Crystal & Symmetry & System & Method & Remark & Result & measured \\
\hline
brunogeierite (Fe₂GeO₄) & - & - & DFT-PBEsol & - & formation energy from the elements -1.27 eV atom⁻¹ & - \\
HoIr₂ & Fd3̄m, cubic & - & rVV10 & - & formation energy from the elements -0.82 eV atom⁻¹ & - \\
O₇Ti₂Yb₂ & Fd3̄m, cubic & - & DFT-PBE & - & volume per atom 11.8 Å^3/atom & volume 11.68 Å³/atom (diffraction) \\
alpha-As & - & - & SCAN, Reuss's bound, as under hydrostatic pressure & - & bulk modulus K 20 GPa & bulk modulus 63.1 GPa (298 K) \\
NaCl-type ILi & - & geometry from r2SCAN plus rVV10 nonlocal correlation & r2SCAN+rVV10 with independent particles and G0W0's gap, at 589 nm & - & RI 1.97; birefringence Δn 0.000 & refractive index 1.96 (298 K, Eu-activated) \\
ZnS2 & Pa-3 & - & SCAN & - & lattice parameter a 5.937 Å & a = 5.954 Å \\
Cs₂Ge₃S₈Zn & P2₁/c, monoclinic & - & SCAN & it relaxed far from the starting structure & volume per atom 28.4 Å^3/atom & volume 27.55 Å³/atom (293 K, diffraction) \\
rock-salt CaS & Fm3̄m, cubic & - & DFT-r2SCAN & - & lattice parameter a 5.693 Å & a = 5.69 Å (cubic) \\
tetragonal Mo₂N & - & - & HSEsol & - & formation energy from the elements -0.35 eV atom⁻¹ & formation enthalpy -69.61 kJ/mol (powder, 298 K, combustion calorimetry) \\
LaOs2 & P63/mmc & - & RPBE & - & volume per atom 19.7 Å^3/atom & LaOs2 (Fd-3m): volume 19.29 Å³/atom (diffraction) \\
BiClTe & P6₃mc, hexagonal & - & HSE06+D3 & - & calculated E_gap 1.71 eV & band gap 0.77 eV (an absorption edge that doping may raise slightly, at 5 K, by infrared transmission, on thin flakes) \\
CuK₂NbS₄ & Fddd, orthorhombic & - & vdW-DF3-opt2 & - & lattice parameter a 5.533 Å; b-axis lattice constant 12.894 Å; c 22.698 Å & a = 5.585, b = 13.132, c = 23.126 Å (diffraction, on the paper's own axes) \\
Fe3Al2Si3O12 & Ia-3d & - & DFT-PBE & - & volume per atom 9.8 Å^3/atom & volume 9.54 Å³/atom (100 K, diffraction) \\
C15 Cr₂Nb & - & - & MS2 & - & polycrystalline shear modulus G 41.2 GPa; orientation-averaged Young's modulus 117 GPa; effective isotropic Poisson ratio 0.421; elastic tensor component C11 275 GPa; elastic tensor component C12 232 GPa; elastic tensor component C13 232 GPa & shear modulus 79.6 GPa (experiment quoted from Chu et al. 1995), Young's modulus 220 GPa (Laves), Poisson's ratio 0.32 (experiment quoted from Thoma et al. 1997) \\
defect chalcopyrite Ga₂HgS₄ & I4̄, tetragonal & - & DFT-PBE & - & lattice parameter a 5.645 Å; c 10.410 Å & a = 5.507, c = 10.23 Å (defect chalcopyrite, 298 K) \\
grossular (Al₂Ca₃O₁₂Si₃) & - & - & r2SCAN0 & - & volume per atom 10.2 Å^3/atom & volume 10.39 Å³/atom (diffraction) \\
FeSi-type OsSi & P213 & - & r2SCAN+rVV10 & - & crystal cohesive energy 7.08 eV atom⁻¹ & - \\
α-Cl₃CsPb & - & - & revPBE+D3 & - & calculated E_gap 2.25 eV & - \\
IrSb₃ & Im3̄, cubic & - & SCAN & - & formation energy from the elements -0.43 eV atom⁻¹ & formation enthalpy -182 kJ/mol (powder, high-temperature direct synthesis calorimetry) \\
AuCl₃ & P2₁/c, monoclinic & - & DFT-PBEsol & - & formation energy from the elements -0.33 eV atom⁻¹ & formation enthalpy -28.3 kcal/mol, or -0.307 eV/atom (298 K) \\
triphylite (FeLiO₄P) & - & r2SCAN+U relaxed structure & CAM-B3LYP & - & calculated E_gap 7.66 eV & - \\
NASICON-type O₁₂P₃RbTi₂ & - & - & PBE0 & - & elastic tensor component C33 247 GPa; elastic tensor component C44 87.9 GPa; elastic tensor component C66 55.1 GPa & - \\
La₃LuSe₆ & Pnnm, orthorhombic & - & r2SCANh & - & volume per atom 27.4 Å^3/atom & volume 26.68 Å³/atom (193 K, diffraction) \\
cubic perovskite O₃SrTi & - & - & rev-vdW-DF2 & without LO-TO splitting & maximum zone-center phonon frequency (no LO-TO splitting) 529 1/cm & highest zone-centre phonon 544 cm⁻¹ (cubic perovskite, single crystal, 300 K, infrared ellipsometry) \\
Ru₂Si₂U & I4/mmm, tetragonal & - & BEEF-vdW & without LO-TO splitting & maximum zone-center phonon frequency (no LO-TO splitting) 423 1/cm & highest zone-centre phonon 434 cm⁻¹ (body-centred tetragonal, single crystal, 300 K, Raman scattering) \\
Cu₂O₅S & C2/m, monoclinic & - & BLYP & - & formation energy from the elements -0.90 eV atom⁻¹ & formation enthalpy -223.8 kcal/mol, or -1.213 eV/atom (single crystal, 298 K) \\
BiISe & Pnma, orthorhombic & geometry from r2SCAN plus rVV10 nonlocal correlation & HLE17 & - & calculated E_gap 1.95 eV & band gap 1.29 eV (powder, diffuse reflectance) \\
O₄Os & C2/c, monoclinic & - & MS2 & - & volume per atom 17.4 Å^3/atom & O4Os (C2): volume 16.43 Å³/atom (diffraction) \\
pyrite-type OsS₂ & Pa3̄, cubic & at the r²SCAN equilibrium geometry & r2SCAN0 & - & calculated E_gap 1.58 eV & optical gap 2.0 eV (pyrite, polycrystal) \\
cubic Laves phase Al₂Gd & - & - & r2SCAN0 & - & lattice parameter a 7.905 Å & a = 7.9 Å (powder) \\
K₂S₅Sn₂ & C2/c, monoclinic & - & DFT-PBE & - & formation energy from the elements -0.77 eV atom⁻¹ & - \\
β-LiAl & Fd-3m & - & B3LYP & - & volume per atom 16.1 Å^3/atom & - \\